DFT results

With DFT (PBE), we obtain for hexagonal antiperovskite Ba3NSb (P63/mmc) a cell volume per atom of 33.7 Å³ per atom.

With HSE06@PBE, we obtain for a (11-20) slab of Ca3SSe2 (P-6m2) (4.1 Å slab) an IP of 5.95 eV.

With PBEsol0, we obtain for NiSb2O4 (P42/mbc) (remark: not the ground state) a computed max. energy gap near E_F of 3.100 eV, a computed HOMO-LUMO gap of 3.100 eV and a maximum local spin moment of 1.699 μ_B.

With SevenNet-0 (machine-learned potential), we obtain for Zn6Zr3Nb2Hf (Cmm2) a heat of formation of -0.12 eV/atom.

With DFT (PBE), we obtain for a (010) slab of SnAlY2Si2 (C2/m) (4.2 Å slab) (remark: doubtful: it includes the strain energy of another functional's geometry) a surface energy γ of 0.93 J/m^2.

With DFT (PBEsol), we obtain for the (100) surface of SnSiO4 (P-421m) (11.3 Å film) an IP of 7.46 eV.

Calculations on a sheet of Pt3SeS5 (R3) (2 layers) with r2SCAN+rVV10 (remark: doubtful) yield an IP of 5.85 eV.

Calculations on a sheet of FeNi2Br6 (C2/m) (1 layer) with rev-vdW-DF2 yield a net magnetization of 0.89 μB per atom.

Calculations on 2H-copper aluminum oxide (P63/mmc) with DFT (PBEsol) yield a computed max. energy gap near E_F of 1.896 eV and a computed HOMO-LUMO gap of 1.896 eV.

With PBE+D4, we obtain for the Sr_i[0] defect in Al2SrSi2 (P-3m1) (pure-element reservoirs, 45-atom supercell) (remark: doubtful: it includes the strain energy of another functional's geometry) a formation enthalpy of 1.39 eV.

With DFT (r2SCAN), we obtain for VTaO5 (P21/m) a heat of formation of -2.77 eV/atom.

Calculations on the V_Sn[0] defect in NiAs-type SnPt (Sn-rich environment, 32 atoms per supercell) with DFT (PBEsol) yield a formation enthalpy of 2.73 eV.

With DFT (PBEsol), we obtain for a (001) slab of NiRuGe2 (P21) (14.2 Å slab) an electronic DOS in a window of about ±0.2 eV centered on the Fermi energy of 0.537 states/eV per atom.

With PW91, we obtain for a neutral F vacancy in SrBaF4 (P4/mmm) (24-atom cell) (remark: doubtful) a net μ_spin per cell of 0.000 μ_B and a maximum local spin moment of 0.000 μ_B.

Calculations on a (11-20) slab of Bi2AlGa (P3m1) (8.9 Å slab) with SevenNet-l3i5 (machine-learned potential) yield a surface energy γ of 0.31 J/m^2.

Calculations on ZrGeO4 (zirconium germanate) (Pmn21) with DFT (PBE) yield a harmonic average of the effective mass of holes over crystal directions of 3.443 mₑ.

With DFT (PBE), we obtain for the (11-20) surface of ScTlS2 (P63/mmc) (7.6 Å film) a surface energy γ of 0.46 J/m^2.

With PET-OMat-S (machine-learned potential), we obtain for L10 FeNi (P4/mmm) a cell volume per atom of 11.2 Å³ per atom. As measured, it has a volume of 11.49 Å³/atom (diffraction).

With DFT-LDA, we obtain for TaNbAsP (Imm2) an electronic DOS in a window of about ±0.2 eV centered on the Fermi energy of 0.172 states/eV per atom and a Fermi-surface average of v_F of 3.364 10⁵ m/s.

Calculations on a (110) slab of WGeSi (I4mm) (7.0 Å slab) with DFT (PBE) yield an electronic DOS in a window of about ±0.2 eV centered on the Fermi energy of 0.620 states/eV per atom.

Calculations on GaIn2AlSc2N6 (C2) with DFT-LDA yield a mass per unit volume of 6.497 g/cm3, an average distance from each atom to its closest neighbor of 2.114 Å, a cell length a of 5.394 Å, a b lattice parameter of 9.432 Å, a length of lattice vector c of 5.300 Å and a conventional-cell β of 108.5 deg.

Calculations on AlInB4N6 (Cm) with DFT (PBEsol) yield an effective mass of electrons of 0.52 mₑ.

Calculations on a thin film exposing the (11-20) face of NiPdCo (≈8 Å thick, Pd → Pt substitution at the outermost Pd sites) with DFT-LDA yield a net magnetization of 0.95 μB per atom.

With PBEsol+D3(BJ), we obtain for a (10-10) slab of w-aluminum nitride (10.8 Å slab) an electron affinity χ of 3.06 eV. Measurements on AlN (P63mc) find an electron affinity of 1.9 eV.

Calculations on a two-dimensional (2D) nanosheet of NbSeTe (P63mc) (layer count 3) with DFT-LDA (remark: doubtful) yield a vacuum work function of 5.31 eV.

With hybrid DFT (HSE06), we obtain for a thin film exposing the (0001) face of Te (tellurium) (≈8 Å thick, Te → Se substitution at the outermost Te sites) (remark: doubtful: this k-mesh is coarse for a metal) a vacuum work function of 5.47 eV.

Calculations on HfTiO4 (C2/m) with DFT (PBEsol) yield a cell length a of 10.78 Å, a b lattice parameter of 3.907 Å, a length of lattice vector c of 7.688 Å, a mass per unit volume of 6.364 g/cm3, an average distance from each atom to its closest neighbor of 1.947 Å and a conventional-cell β of 110.6 deg. In experiments on HfTiO4 (Pbcn), the density is 7.21 g/cm³.

Calculations on a (0001) slab of Al3In (P63/mmc) (10.3 Å slab) with DFT (PBE) yield a surface energy γ of 0.56 J/m^2.

Calculations on the V_Ga[0] defect in Ga4CdMgO8 (F-43m) (periodic cell with 28 atoms) with DFT (PBE) yield a maximum local spin moment of 0.428 μ_B.

Calculations on a two-dimensional (2D) nanosheet of BiSbSTe2 (R3m) (layer count 2) with PBE+D3(BJ) yield a cleavage energy E_cl of 0.55 J/m^2.

With DFT-LDA, we obtain for Zn3HgTe4 (Amm2) a computed max. energy gap near E_F of 0.661 eV and a computed HOMO-LUMO gap of 0.661 eV.

With DFT (PBEsol), we obtain for the Cd_In defect (site 2 of 3) in Al2GaIn3Sb6 (Cm) (16.7% Cd-doped) a computed HOMO-LUMO gap of 0.000 eV.